Simulation summary

Compound  Space group  System  Functional  Remark  Electron effective mass [mₑ]  expt.
monoclinic LuY₂Mg₃N₃O₃  C2/m, monoclinic  -  r²SCAN  -  0.28  -
PbSnO3  R-3  at 10 GPa  r²SCAN  -  0.53  -
hexagonal SnC (tin carbide)  P6₃mc, hexagonal  +0.8% [112̄0] uniaxial strain  optB88-vdW  -  0.10  -
Ba2SiOSe3  P21/m  -  r²SCAN  -  0.76  -
tetragonal tungsten trioxide  P4/nmm, tetragonal  -  r²SCAN  doubtful  0.27  WO3 (P21/c): electron mass 0.9 m_e (298 K, approximate value)
monoclinic AlScHgSe₂Te₂  C2, monoclinic  at the lattice parameters of HgAlGaSe₂Te₂  GGA-PBEsol  doubtful  0.20  -
Cd4GeSiO8  P2/m  -  SOGGA11  -  0.22  -
trigonal ZnS (zinc sulfide)  P3m1, trigonal  under biaxial strain of -0.8% in the (112̄0) plane  r²SCAN  -  0.20  unstrained ZnS (F-43m): electron mass 0.2 m_e (infrared cyclotron resonance in pulsed fields)
double perovskite tricalcium tungstate  -  -  r²SCAN  -  1.17  -
monoclinic Ca₅B₃O₉F  Cm, monoclinic  -  LDA  -  0.57  -
KNaBeGeCl6  R3  -  HSE  doubtful  1.62  -
tetragonal ZrGeO₄ (zirconium germanate)  I4₁/a, tetragonal  under biaxial strain of -0.5% in the (001) plane  GLLB-SC  -  0.89  -
SbAlCl6  C2/m  -  vdW-DF-C09  doubtful  2.45  -
orthorhombic TaY₃Se₇  Cmcm, orthorhombic  -  r²SCAN-L  doubtful  0.53  -
orthorhombic HfO₃  Cmcm, orthorhombic  under biaxial strain of +1% in the (010) plane  r²SCAN+D3(BJ)  -  0.99  -
YAlN2  C2/m  on the lattice of YScN2  GGA-PBEsol  -  0.40  -
monoclinic C₇H₈S  P2₁, monoclinic  -  r²SCAN+rVV10  -  1.32  -
rhombohedral AgBiSeTe  R3̄m, rhombohedral  -  GGA-PBEsol  -  0.11  -
triclinic C₁₄H₁₂N₂O₄  P1̄, triclinic  at 3 GPa  TASK  doubtful  5.02  -
orthorhombic Cd₃GeS₃Te  Amm2, orthorhombic  under biaxial strain of -4.5% in the (001) plane  HLE17  -  0.39  -
PF3  P63  -  LDA  -  2.15  -
monoclinic C₆Br₆  P2₁/c, monoclinic  -  r²SCAN+D3(BJ)  -  0.64  -
tetragonal CrAgLiO₄  I4̄, tetragonal  -  GGA-PBEsol  -  1.68  -
ScGeBiTe4  -  sheet, +1.5% biaxial strain in its plane  mTASK  -  0.46  -